Calculated properties

Calculations on Zn substituting for Al (site 6 of 7) in GaAl<sub>7</sub>P<sub>3</sub>As<sub>5</sub> in No. 6 (1 in 14) with LDA yield a computed widest gap near the Fermi level of 1.142 eV and a computed gap between filled and empty levels of 0.000 eV.
Calculations on Co substituting for Mn (site 1 of 2) in BiInMn<sub>2</sub>O<sub>6</sub> in No. 146 (1 in 8) with sX-LDA yield a computed widest gap near the Fermi level of 0.414 eV, a computed gap between filled and empty levels of 0.000 eV, a net spin moment of the cell of 28 μB and a largest spin moment on one atom of 4.479 μB.
With HSE06, we obtain for Cd substituting for Hg (site 2 of 4) in BeHg2Te3 in P1 (1 in 8) a computed widest gap near the Fermi level of 0.925 eV and a computed gap between filled and empty levels of 0.925 eV.
Calculations on Zn substituting for Al (site 2 of 2) in InGaAlSb<sub>3</sub> in No. 6 (1 in 4) with r2SCAN yield a computed widest gap near the Fermi level of 0.500 eV and a computed gap between filled and empty levels of 0.000 eV.
With HSE06, we obtain for Ta substituting for W in a sheet of Ag<sub>2</sub>WSe<sub>4</sub> (1 in 4) a computed widest gap near the Fermi level of 1.417 eV and a largest spin moment on one atom of 0.070 μB.
Calculations on As substituting for Se (site 2 of 2) in ordered Mg<sub>0.5</sub>Zn<sub>0.5</sub>Se in No. 26 (1 in 16) with LDA yield a computed widest gap near the Fermi level of 1.290 eV and a computed gap between filled and empty levels of 0.027 eV.
With r2SCAN, we obtain for Ge substituting for P in GaAlPAs in P3m1 (1 in 9) a computed widest gap near the Fermi level of 1.364 eV and a computed gap between filled and empty levels of 0.000 eV.
Calculations on Y substituting for Sc in Mg2ScBiO6 in R3 (1 in 7) with B1WC yield a computed widest gap near the Fermi level of 3.437 eV and a computed gap between filled and empty levels of 3.437 eV.
Calculations on Ga substituting for Hg in Mg<sub>2</sub>CdHgSe<sub>4</sub> in No. 121 (1 in 4) with PBEsol yield a computed widest gap near the Fermi level of 0.928 eV and a computed gap between filled and empty levels of 0.000 eV.
Calculations on Fr<sub>2</sub>ZnTe<sub>2</sub> in No. 15 with PBEsol yield a computed widest gap near the Fermi level of 1.725 eV and a computed gap between filled and empty levels of 1.725 eV.
Calculations on Sb substituting for S (site 2 of 3) in Zn<sub>6</sub>S<sub>3</sub>Se<sub>2</sub>Te in No. 8 (1 in 9) with PBEsol yield a computed widest gap near the Fermi level of 0.978 eV and a computed gap between filled and empty levels of 0.000 eV.
Calculations on Rb substituting for K in KYRuH6 in F-43m (1 in 8) with MS-B86bl yield a computed widest gap near the Fermi level of 2.610 eV and a computed gap between filled and empty levels of 2.610 eV.
With HSE06, we obtain for vanadium substituting for Ge in AgTlGeF<sub>6</sub> in No. 216 (1 in 4) (remark: doubtful) a computed widest gap near the Fermi level of 3.105 eV.
With PBEsol, we obtain for Pd substituting for Si in orthorhombic beryllium silicon nitride (1 in 16) (remark: doubtful: the cell isn't fully relaxed) a computed widest gap near the Fermi level of 3.220 eV and a computed gap between filled and empty levels of 0.303 eV.
With HSE06, we obtain for BaRh<sub>4</sub>SO<sub>7</sub> in No. 8 (close pair) (remark: doubtful: the cells may be in different spin or electronic states, so their differences needn't come from the stated change) a computed widest gap near the Fermi level of 0.699 eV and a computed gap between filled and empty levels of 0.496 eV.
Calculations on a neutral As-site vacancy (next to 3 Al and 1 Ga) in GaAl<sub>3</sub>As<sub>3</sub>Sb in No. 156 (32-atom cell) with DD-RSH-CAM (remark: doubtful) yield a computed widest gap near the Fermi level of 0.262 eV, a computed gap between filled and empty levels of 0.000 eV, a net spin moment of the cell of 0.500 μB and a largest spin moment on one atom of 0.044 μB.
Calculations on NaCdVO<sub>4</sub> in No. 63 with B3LYP yield a computed widest gap near the Fermi level of 5.041 eV and a computed gap between filled and empty levels of 5.041 eV.
Calculations on Y substituting for Hf in ferroelectric orthorhombic hafnia (12.5% Y) with HSE06 yield a computed widest gap near the Fermi level of 4.168 eV, a computed gap between filled and empty levels of 1.631 eV, a net spin moment of the cell of 1 μB and a largest spin moment on one atom of 0.473 μB. As measured, undoped HfO2 (phase not stated) has a band gap of 5.9 eV.
With r²SCAN0, we obtain for MgZn<sub>3</sub>Se<sub>3</sub>Te in No. 156 a computed widest gap near the Fermi level of 2.457 eV and a computed gap between filled and empty levels of 2.457 eV.
With HSE06, we obtain for F substituting for O (next to 2 Te) in rubidium tellurate in No. 139 (1 in 20) (remark: doubtful: the cell isn't fully relaxed) a computed widest gap near the Fermi level of 2.520 eV and a computed gap between filled and empty levels of 0.000 eV.
Calculations on Sc<sub>4</sub>C<sub>3</sub> in No. 220 with HSE06 yield a computed widest gap near the Fermi level of 1.048 eV and a computed gap between filled and empty levels of 1.048 eV.
With r²SCAN+rVV10, we obtain for V substituting for Mo in La2MoO6 in P21/c (1 in 4) a computed widest gap near the Fermi level of 2.152 eV and a computed gap between filled and empty levels of 0.256 eV. Measurements on undoped La2MoO6 (I-42m) find a band gap of 3.65 eV (powder, absorption edge from reflection spectrum).
With DD-RSH-CAM, we obtain for a Mn-for-Cu substitution in Cu2GeS3TeZn in #8 (sublattice concentration 1/8) (remark: doubtful: the moment doesn't fit the electron count, so bands are partly filled on this k-mesh) a computed widest gap near the Fermi level of 0.869 eV, a computed gap between filled and empty levels of 0.000 eV, a net spin moment of the cell of 4.75 μB and a largest spin moment on one atom of 4.515 μB.
With PBEsol, we obtain for a neutral Te-site vacancy in a sheet of SiBiTe<sub>3</sub> (30-atom cell) a computed widest gap near the Fermi level of 0.880 eV and a computed gap between filled and empty levels of 0.880 eV.
Calculations on Te substituting for Se in Ag<sub>2</sub>CdSiS<sub>2</sub>Se<sub>2</sub> in No. 5 (1 in 8) with r2SCAN yield a computed widest gap near the Fermi level of 0.940 eV and a computed gap between filled and empty levels of 0.940 eV.
With HSE06, we obtain for Sc<sub>5</sub>InN<sub>6</sub> in No. 47 a computed widest gap near the Fermi level of 1.493 eV and a computed gap between filled and empty levels of 1.493 eV.
With PBE0, we obtain for S substituting for O (site 3 of 7) in ordered Ge<sub>0.2</sub>Si<sub>0.8</sub>O<sub>2</sub> in No. 8 (1 in 20) a computed widest gap near the Fermi level of 6.304 eV and a computed gap between filled and empty levels of 6.304 eV.
With r²SCAN+rVV10, we obtain for Cl substituting for S (site 6 of 7) in GeSb4S7 in P21/m (1 in 28) a computed widest gap near the Fermi level of 1.067 eV and a computed gap between filled and empty levels of 0.000 eV.
Calculations on Ag substituting for Hg in Tl2HgSnSe4 in I-42m (1 in 4) with WC yield a computed widest gap near the Fermi level of 0.632 eV and a computed gap between filled and empty levels of 0.000 eV. Experiment gives undoped Tl2HgSnSe4 (I-42m) a band gap of 1.26 eV.
With PBEsol, we obtain for KB<sub>2</sub>TaO<sub>6</sub> in No. 31 a computed widest gap near the Fermi level of 3.671 eV and a computed gap between filled and empty levels of 3.671 eV.
Calculations on Ir substituting for Bi (6-fold site) in bismuth dioxide in No. 2 (1 in 12) with mBEEF yield a computed widest gap near the Fermi level of 0.353 eV and a computed gap between filled and empty levels of 0.087 eV. In the lab, undoped BiO2 (monoclinic, C2/c) shows an optical gap of 2.0 eV (powder, UV-Vis diffuse reflectance).
With HISS, we obtain for Sn substituting for Si in orthorhombic magnesium silicon nitride (1 in 8) a computed widest gap near the Fermi level of 5.753 eV and a computed gap between filled and empty levels of 5.753 eV. In experiments on undoped MgSiN2 (Pna21), the band gap is 5.6 eV (X-ray emission and absorption).